BEEF-vdW predicts that HfNi2P2 (I4/mmm) has a bulk modulus K of 179 GPa.

HSE06 predicts that Cd2SeTe (P3m1) has a theoretical Eg of 1.06 eV.

HISS predicts that Mo2WRu3Ni6 (C2/m) has a theoretical Eg of 0.00 eV.

r2SCAN+D3(BJ)-ATM gives rhombohedral LaAlO3 (remark: without LO-TO splitting) a top zone-centre optical mode of 775 cm-1.

r2SCAN+rVV10 predicts that FeCr2S4 (#12) (P = 6 GPa) has an average DOS within approximately ±0.2 eV of the Fermi level of 0.522 states/eV per atom.

PBEsol predicts that KNaLi2Be4P4 (#12) has a static dielectric constant of 14.5.

HSE06 predicts that ilmenite-type ZnSnO3 (#148) ([0001] axis strained uniaxially by +1.2%) has a theoretical minimum vertical band gap of 3.464 eV, an E_strain of 0.942 meV per atom and a uniaxial stress (+ tensile, − compressive) of 2.219 GPa. In experiments on unstrained ZnSnO3 (R-3), the optical gap is 3.7 eV (at an unstated temperature, by optical absorption).

PET-MAD-S 1.6 (machine-learned potential) gives CdZnSeTe (Pmm2) (+3% biaxial strain in the (001) plane, other dimensions held) an E_strain of 14.95 meV per atom and a mean in-plane stress σ∥ (positive = tensile) of 2.636 GPa.

PBEsol+DMFT gives FeAsTe (#14) ([010] axis strained uniaxially by -3%) a theoretical Eg of 0.56 eV.

r2SCAN+rVV10 predicts that Pb5S3Se2 (#166) has a volume per atom of 27.3 Å³ per atom.

PBEsol+DMFT predicts that K2ScRuO6 (Amm2) has a maximum long-time d-shell magnetic moment in the paramagnetic phase of 0.398 μB, a max. d-shell μ_inst of 1.692 μB and a quasiparticle mass enhancement factor m*/mb of 1.076.

EAM (force field) gives β1-Cu3Al (#225) (uniaxial ε_[001] = +2%, ε⊥ = 0) a lowest zone-center optical phonon frequency (negative if imaginary) of 150.6 cm-1.

HSE06+D3(BJ) predicts that As4O2Se3S (#1) has a bulk modulus K of 21 GPa.

PBEsol predicts that Ag3PS4 (#215) (biaxially strained by +1% in the (111) plane) (remark: without LO-TO splitting) has a top zone-centre optical mode of 460 cm-1.

PBEsol predicts that LaCd2HgSi (#107) has an average DOS within approximately ±0.2 eV of the Fermi level of 0.272 states/eV per atom, a modulus of rigidity (Hill average) of 41.34 GPa, an E_VRH of 105.1 GPa, a C11 of 121.6 GPa, a C12 of 53.01 GPa and a C13 of 54.47 GPa.

SG4 gives Pd4PtAg4 (#139) an average DOS within approximately ±0.4 eV of the Fermi level of 0.690 states/eV per atom and an alloy formation enthalpy from the I4/mmm parent compounds Pd5Ag4 and Pt5Ag4 of -8.041 meV per atom.

HSE06 predicts that Sc2BiGaO (#123) has an average DOS within approximately ±0.4 eV of the Fermi level of 0.497 states/eV per atom and a highest phonon frequency at q = 0 for the cell used in the calculation of 458.9 cm-1.

MS-PBEl predicts that ZrAuCu (#187) has a volume per atom of 16.8 Å³ per atom.

HSE06 predicts that ZnO (F-43m) (-2.4% uniaxial strain along [110]) has a theoretical Eg of 2.34 eV. Experiment gives unstrained ZnO (zinc blende, F-43m) a band gap of 3.27 eV.

PBEsol gives LaY2Cu (P4/mmm) an average DOS within approximately ±0.2 eV of the Fermi level of 1.383 states/eV per atom, a mean carrier speed at the Fermi energy of 2.764 10⁵ m/s, a modulus of rigidity (Hill average) of 24.36 GPa, an E_VRH of 62.12 GPa, a C11 of 83.88 GPa and a C12 of 30.65 GPa.

BEEF-vdW gives rutile SnO2 (#136) (uniaxial ε_[110] = +1.6%, ε⊥ = 0) a lowest zone-center optical phonon frequency (negative if imaginary) of 118.0 cm-1.

GW (G0W0@HSE06) gives 2H-WTe2 (#194) (biaxially strained by +0.8% in the (0001) plane) a theoretical Eg of 1.25 eV. Experiment gives WTe2 (1T' monolayer, Pmn21) a band gap of 0.06 eV (monolayer, film, doped, ARPES).

rVV10 predicts that SbAsTe3 (#8) has a bulk modulus K of 28 GPa.

HSE06 gives Ti2WNi (#123) a formation energy of -0.15 eV per atom.

TASK gives Th2NAsO (P3m1) a theoretical minimum vertical band gap of 1.949 eV.

HSE06 gives Mg2Cd2STe3 (#8) (P = 0.5 GPa) a theoretical Eg of 2.08 eV.

PBEsol predicts that KAgO2 (#15) (biaxially strained by +1% in the (001) plane) has a volume per atom of 19.9 Å³ per atom.

MACE-MPA-0 (machine-learned potential) predicts that RbKNa4H6 (#12) has a modulus of rigidity (Hill average) of 10.04 GPa, an E_VRH of 24.95 GPa, a highest phonon frequency at q = 0 for the cell used in the calculation of 926.2 cm-1, an alloy formation enthalpy from the Immm parent compounds KNa2H3 and RbNa2H3 of 2.828 meV per atom, a ν_VRH of 0.242 and a longitudinal wave velocity of the polycrystalline aggregate of 4.134 km s⁻¹.

HSE06 predicts that Heusler Co2FeSi (biaxially strained by +2.25% in the (001) plane) (remark: without LO-TO splitting) has a top zone-centre optical mode of 316 cm-1.

PBEsol predicts that AlSb (#216) has a mean phonon thermal conductivity κph at a temperature of 300 K of 41.20 W m-1 K-1 and a mean κ_lat of the monoisotopic crystal at room temperature of 42.10 W m-1 K-1. In the lab, it shows a thermal conductivity of 57 W/(m K) (zincblende, 298 K).

r2SCAN predicts that BaY2O4 (#227) (under biaxial strain of +2.25% in the (110) plane, other dimensions fixed) has a nearest-neighbor distance averaged over all atoms of 2.361 Å, a shortest bond length from O to its first coordination sphere of 2.324 Å and a maximum first-shell bond length around oxygen of 2.567 Å.

PET-OMAD-S+D3(BJ) (machine-learned potential) predicts that Zn2Cd3SSe4 (#44) (biaxially strained by +1.5% in the (001) plane) (remark: without LO-TO splitting) has a top zone-centre optical mode of 295 cm-1.